Crystal  Symmetry  Case  Functional  Remark  Result  observed
InGaPAs  P3m1  biaxially strained by -0.8% in the (10-10) plane  PBEsol+D3(BJ)  doubtful: the gap is so narrow that the bands may be crossed or inverted  calculated smallest direct gap 0.049 eV  -
Li2MgCdBiSb  Pmm2  -  HSE06  -  calculated smallest direct gap 0.922 eV  -
ScGaO3  C2/m  -  DD-r2SCANH  -  calculated smallest direct gap 5.065 eV  -
rhombohedral BaTiO3  R3m  +1% uniaxial strain along [11-20]  HSE06  -  calculated smallest direct gap 4.082 eV  unstrained BaTiO3 (tetragonal, P4mm): smallest direct gap = 3.05 eV (single crystal, 298 K, from k^2 extrapolation, optical absorption edge)
c-Na3SbS4  -  -  M05-2X  -  calculated smallest direct gap 5.927 eV  -
Li2GeSeTe  P21/m  -  revM06  -  calculated smallest direct gap 3.162 eV  -
SrO2  Cmcm  -  evGW@r2SCAN  -  calculated smallest direct gap 6.812 eV  -
KTlPb2Br6  R3  -  LDA  -  calculated smallest direct gap 2.323 eV  -
NaH2N  P-421m  -0.5% biaxial strain in the (001) plane  r2SCAN+D3(BJ)  -  calculated smallest direct gap 3.262 eV  -
CdZnSeTe  R3m  biaxially strained by +0.8% in the (10-10) plane  r2SCAN  -  calculated smallest direct gap 1.087 eV  -
Be4Si3CN8  C2  -  r2SCAN  -  calculated smallest direct gap 3.976 eV  -
Hg2SnGeP4  I-4  -  HSE06  -  calculated smallest direct gap 0.608 eV  -
Cs2Cd2SPo2  C2/m  -  HSE06  -  calculated smallest direct gap 1.740 eV  -
GaB3N3As  P3m1  -  HSE06  doubtful  calculated smallest direct gap 0.520 eV  -
antiperovskite Ca3SnO  Pm-3m  -  rSCAN  doubtful: the gap is so narrow that the bands may be crossed or inverted  calculated smallest direct gap 0.077 eV  -
Pb3Cd2S5  R-3m  -  HSE06  -  calculated smallest direct gap 1.468 eV; hole mass (harmonic mean over directions) 0.544 m_e  -
CsTlIn2I4  P2/m  +1% axial strain along [010] at fixed cross-section  r2SCAN  -  calculated smallest direct gap 2.451 eV  -
Ag2ZnSiS4  Pmn21  biaxially strained by -1% in the (001) plane  B1WC  -  calculated smallest direct gap 2.475 eV  unstrained Ag2ZnSiS4 (Pc): optical gap = 3.28 eV (at an unstated temperature, by diffuse reflectance spectroscopy)
Rb2TlPO4  Imm2  fixed K2TlPO4 cell  HSE06  -  calculated smallest direct gap 5.359 eV  -
Ba2In2O5  Ima2  +2.4% axial strain along [100] at fixed cross-section  r2SCAN  -  calculated smallest direct gap 1.313 eV  Ba2In2O5 (Ima2): optical gap = 2.94 eV (at an unstated temperature, by diffuse reflectance spectroscopy, on a polycrystal)
FrScS2  P63/mmc  on the lattice of FrScSe2  DD-PBE0  -  calculated smallest direct gap 2.991 eV  -
HfSnS4  I-4  -  PBEsol  -  calculated smallest direct gap 1.660 eV  -
Hg2GeTe4  I-4  -  DSH  -  calculated smallest direct gap 0.907 eV  band gap = 0.4 eV (polycrystal, Goldsmid-Sharp estimate from the measured Seebeck maximum)
zinc-blende GaN  F-43m  +3% biaxial strain in the (110) plane, other dimensions held  RS-DDH  -  calculated smallest direct gap 2.415 eV  unstrained GaN (zincblende, F-43m): band gap = 3.24 eV (300 K, direct)